Calculated properties

DFT (r2SCAN) gives CsHO (Cmc21) (+1.5% biaxial strain in the (001) plane) (remark: without LO-TO splitting) a highest Γ-point phonon frequency of 3634 cm-1.
DFT (r2SCAN) gives MgAl2O4 spinel (Fd-3m) (+2% uniaxial strain along [110], other dimensions held) (remark: without LO-TO splitting) a highest Γ-point phonon frequency of 753 cm-1. As measured, unstrained MgAl2O4 (cubic spinel, Fd-3m) has a highest zone-centre phonon of 768 cm⁻¹ (single crystal, confocal Raman).
MACE-MPA-0 (machine-learned potential) predicts that TiBaSe3 (P4mm) (remark: without LO-TO splitting) has a highest Γ-point phonon frequency of 283 cm-1.
optPBE-vdW gives Ca4TeSeF4 (Cmmm) (biaxial ε∥ = +3%, (001) plane) (remark: without LO-TO splitting) a highest Γ-point phonon frequency of 370 cm-1.
DFT (r2SCAN) predicts that Li2MgSnS4 (P2/m) (remark: without LO-TO splitting) has a highest Γ-point phonon frequency of 360 cm-1.
DFT (r2SCAN) gives Zn5HgS4Te2 (Cm) (remark: without LO-TO splitting) a highest Γ-point phonon frequency of 313 cm-1.
vdW-DF-cx predicts that AgPt (P4/nmm) (remark: without LO-TO splitting) has a highest Γ-point phonon frequency of 189 cm-1.
DFT-PBEsol predicts that CaBa2Cl6 (P-62m) (remark: without LO-TO splitting) has a highest Γ-point phonon frequency of 235 cm-1.
SevenNet-l3i5 (machine-learned potential) predicts that NbTaAsP (Pc) (biaxial ε∥ = +1.5%, (010) plane) (remark: without LO-TO splitting) has a highest Γ-point phonon frequency of 346 cm-1.
hybrid DFT (HSE06) gives Cs2GeP2 (Ibam) (-1.2% biaxial strain in the (100) plane) (remark: without LO-TO splitting) a highest Γ-point phonon frequency of 370 cm-1.
DFT-PBEsol predicts that In7N2P4As (R3m) (-1.5% [11-20] uniaxial strain) (remark: without LO-TO splitting) has a highest Γ-point phonon frequency of 501 cm-1.
DFT (r2SCAN) gives Zn3Hg2S2Te3 (R3m) (under biaxial strain of +1% in the (10-10) plane, other dimensions fixed) (remark: without LO-TO splitting) a highest Γ-point phonon frequency of 309 cm-1.
hybrid DFT (HSE06) gives Sr4SeS2Te (Pmmm) (on the lattice of Ba4SeS2Te) (remark: without LO-TO splitting) a highest Γ-point phonon frequency of 184 cm-1.
DFT-PBEsol predicts that AgMgRbTe2 (I-4m2) (remark: without LO-TO splitting) has a highest Γ-point phonon frequency of 255 cm-1.
DFT (r2SCAN) gives Ba4SbTe2I (I4/mmm) (remark: without LO-TO splitting) a highest Γ-point phonon frequency of 122 cm-1.
DFT (r2SCAN) predicts that AlCoGe (P4/nmm) (remark: without LO-TO splitting) has a highest Γ-point phonon frequency of 370 cm-1.
hybrid DFT (HSE06) predicts that Au6Nb2Ta (R-3m) (remark: without LO-TO splitting) has a highest Γ-point phonon frequency of 183 cm-1.
HSE12 gives Sr3Ba3P3ICl2 (Cm) (biaxial ε∥ = -3.6%, (001) plane) (remark: without LO-TO splitting) a highest Γ-point phonon frequency of 266 cm-1.
DFT-PBEsol predicts that Mg2Hg2CdTe5 (R3m) (remark: without LO-TO splitting) has a highest Γ-point phonon frequency of 264 cm-1.
EAM (force field) gives hcp Ag (P63/mmc) (+1.5% shear strain between [11-20] and [0001]) (remark: without LO-TO splitting) a highest Γ-point phonon frequency of 172 cm-1.
HSE06+D3 gives PdSe2Br6 (P-1) (at 4 GPa) (remark: without LO-TO splitting) a highest Γ-point phonon frequency of 305 cm-1.
DFT (r2SCAN) gives Pt3Ru2 (R-3m) (under biaxial strain of +2.4% in the (0001) plane, other dimensions fixed) (remark: without LO-TO splitting) a highest Γ-point phonon frequency of 250 cm-1.
DFT-PBEsol predicts that IrAgNiCo (Pmm2) (-0.5% [010] uniaxial strain) (remark: without LO-TO splitting) has a highest Γ-point phonon frequency of 263 cm-1.
DFT (r2SCAN) predicts that KRbBr2 (R-3m) (remark: without LO-TO splitting) has a highest Γ-point phonon frequency of 126 cm-1.
r2SCAN+D3(BJ) gives GaInCu2Se4 (I-4) (remark: without LO-TO splitting) a highest Γ-point phonon frequency of 313 cm-1.
PET-OMat-S (machine-learned potential) gives MgHg2Te3 (Imm2) (at 6 GPa) (remark: without LO-TO splitting) a highest Γ-point phonon frequency of 300 cm-1.
DFT-PBEsol predicts that cubic perovskite SrSiO3 (-0.8% [110] uniaxial strain) (remark: without LO-TO splitting) has a highest Γ-point phonon frequency of 641 cm-1.
PET-OMAD-S (machine-learned potential) gives HfRuN2 (Pmma) (remark: without LO-TO splitting) a highest Γ-point phonon frequency of 693 cm-1.
hybrid DFT (HSE06) predicts that Ni2LaP2 (I4/mmm) (remark: without LO-TO splitting) has a highest Γ-point phonon frequency of 318 cm-1.
DFT (r2SCAN) predicts that GaB3P2Sb2 (Cmm2) (remark: without LO-TO splitting) has a highest Γ-point phonon frequency of 648 cm-1.
DFT (r2SCAN) predicts that TaAsO5 (P4/nmm) (remark: without LO-TO splitting) has a highest Γ-point phonon frequency of 1017 cm-1.
DFT (r2SCAN) gives In3B2As5 (Imm2) (remark: without LO-TO splitting) a highest Γ-point phonon frequency of 587 cm-1.